DFT results

formula & space group & system & method & result & experiment \\
\hline
CdReSr$_{2}$O$_{6}$ & Fm$\bar{3}$m, no. 225 & - & r2SCAN+D3(BJ) & enthalpy of formation -2.30 eV per atom & - \\
Heusler Fe$_{2}$MnSi & - & - & GGA-PBEsol & average DOS within approximately ±0.4 eV of the Fermi level 0.819 states/eV per atom; spin polarization P close to the Fermi level 84.17 %; maximum atom-resolved spin moment 2.427 μ_B & - \\
RbCuInF₆ & P3̄1m, trigonal & - & GGA-PBEsol & average DOS within approximately ±0.4 eV of the Fermi level 0.270 states/eV per atom; spin polarization P close to the Fermi level -75.20 %; maximum atom-resolved spin moment 0.803 μ_B; energy difference ΔE with respect to the P312 ordered configuration 90.74 meV per atom & - \\
GaRhLi$_{2}$ & F$\bar{4}$3m, no. 216 & under biaxial strain of +2.4% in the (001) plane & rev-vdW-DF2 & lowest q = 0 optical phonon frequency ν$_{opt}$ (minus sign if imaginary) 171.5 cm-1 & - \\
Sb$_{3}$Te$_{4}$ & R$\bar{3}$m, no. 166 & at p = 1.5 GPa & rev-vdW-DF2 & average DOS within approximately ±0.2 eV of the Fermi level 0.498 states/eV per atom & - \\
NaHg2GaS4 & Ama2 & - & PET-OMat-S (machine-learned potential) & volume 25.5 Å^3/atom & - \\
Te & Pm$\bar{3}$m, no. 221 & - & vdW-DF3-opt1 & volume 31.9 Å^3/atom & Te (P3121): volume = 33.99 Å³/atom (diffraction) \\
monoclinic Ru₆CuRhAl₁₆ & C2/m, No. 12 & +1% equibiaxial strain in (001) & GGA-PBEsol & calculated electronic band gap 0.00 eV & - \\
Al$_{2}$PAs & Pmn2$_{1}$, no. 31 & - & GGA-PBEsol & longitudinal wave velocity of the polycrystalline aggregate 6.607 km s⁻¹; speed of sound (shear waves, polycrystal) 3.651 km s⁻¹; Θ$_{D}$ (elastic) 434.6 K & - \\
Ag$_{2}$Au$_{5}$Zr & I4/mmm, no. 139 & - & GGA-PBEsol & average DOS within approximately ±0.2 eV of the Fermi level 0.345 states/eV per atom & - \\
Pb$_{2}$MgSbBi & Cmc2$_{1}$, no. 36 & at the lattice parameters of Ca$_{2}$MgSbBi & GGA-PBEsol & incompressibility 39 GPa & - \\
cubic FeBaO$_{3}$ & - & -2.4% [111] uniaxial strain & optPBE-vdW & average DOS within approximately ±0.2 eV of the Fermi level 0.249 states/eV per atom; spin polarization P close to the Fermi level -23.62 %; maximum atom-resolved spin moment 2.829 μ_B; ΔE vs. the undeformed cell 6.352 meV per atom; uniaxial stress σ (positive in tension) -6.723 GPa & - \\